Crystal, Space group, System, Functional, Remark, Result, lab value
TaCoB2, No. 62, -, GGA-PBEsol, -, bulk modulus K 316 GPa, -
KSc3Se4, R-3m, spin-orbit: if heavy, isotropic Eliashberg theory in r2SCAN, -, Tc (isotropic Migdal–Eliashberg) 4.4 K, -
KSmS2, No. 166, -, r²SCAN, -, volume 27.1 Å3/atom, "volume 26.78 Å³/atom (293 K, diffraction)"
Föppl-structure lithium peroxide, -, -, Boltzmann equation in r2SCAN, -, "off-diagonal fraction κOD/κL at 300 K (BTE, r2SCAN) 8.07 %; lattice thermal conductivity anisotropy κ_max/κ_min at 300 K (r2SCAN) 1.28; r2SCAN phonon thermal conductivity κph in the direction of poorest heat conduction at 300 K 5.70 W m-1 K-1; r2SCAN average phonon linewidth-to-frequency ratio at 300 K 4.0 %; average lattice thermal conductivity at 300 K from the Boltzmann transport equation with r2SCAN 6.75 W m-1 K-1", -
Zn2NiTa2O8, C2/c, -, r2SCAN+U, -, "phonon mean free path at 50% cumulative lattice thermal conductivity at 300 K (BTE, r2SCAN+U) 51.0 nm; r2SCAN+U BTE 4ph share of heat-carrying phonon scattering at T = 300 K 6.0 %", -
silver indium telluride, No. 122, -, strained cells' stresses (r2SCAN+rVV10), -, longitudinal elastic constant cl (input to AMSET) 63 GPa, -
BGO, No. 220, -, r²SCAN, -, "largest eigenvalue of κ_lat (r2SCAN, phonon BTE, T = 300 K) 1.93 W m-1 K-1", -
HgBiAs, R3m, -, r2SCAN+rVV10, -, volume 29.4 Å3/atom, -
potassium thiotellurite, No. 14, -, HSE06, -, lattice thermal conductivity along the most conductive direction at 300 K from the Boltzmann transport equation with HSE06 0.69 W m-1 K-1, -
Y4Ni3Ge, Pmm2, -, r²SCAN, -, volume 20.9 Å3/atom, -
Na4CuO3, Cc, -, r2SCAN+U, -, "phonon mean free path at 50% cumulative lattice thermal conductivity at 300 K (BTE, r2SCAN+U) 1.4 nm; r2SCAN+U BTE 4ph share of heat-carrying phonon scattering at T = 300 K 29.4 %", -
AuCrO4, No. 2, "temperature: 300, grain: 20", "Boltzmann equation in PET-OMat, on a structure that the potential relaxed and DFT didn't", without scattering by spins, "orientationally averaged κph at T = 300 K from the BTE with MLIP force constants 6.75 W m-1 K-1; lattice contribution to the thermal conductivity at 300 K, maximum over all directions (Boltzmann transport, machine-learnt potential) 9.91 W m-1 K-1; lowest directional lattice thermal conductivity at 300 K from the Boltzmann transport equation with a machine-learning interatomic potential 2.21 W m-1 K-1; highest-to-lowest directional ratio of lattice thermal conductivity κl at 300 K obtained by solving the BTE with a machine learning potential (MLP) 4.48; mean lattice contribution to the thermal conductivity at 300 K with all elements monoisotopic (Boltzmann equation, machine-learnt potential) 6.75 W m-1 K-1; BTE-calculated a-axis lattice thermal conductivity κL at T = 300 K using a machine learning potential (MLP) 5.22 W m-1 K-1", -
magnesium scandium selenide spinel, -, "gap: HSE06, wavelength: 589, thickness: 500", "r2SCAN with independent particles and HSE06's gap, at long wavelengths", -, n(0) (IPA) 2.54; static birefringence Δn (IPA) 0.000, -
antimony oxysulfide, No. 2, -, HSE06+D3, -, volume 20.7 Å3/atom, volume 21.36 Å³/atom (diffraction)
Fe3Zn, Cmmm, -, r²SCAN, -, modulus of rigidity 67 GPa; elastic modulus 177 GPa, -
MgHgSe2, I-42d, -, HISS, -, "calculated Eg (HISS) 2.01 eV; calculated smallest vertical gap relative to the band gap Eg, both from HISS 0.00 eV", -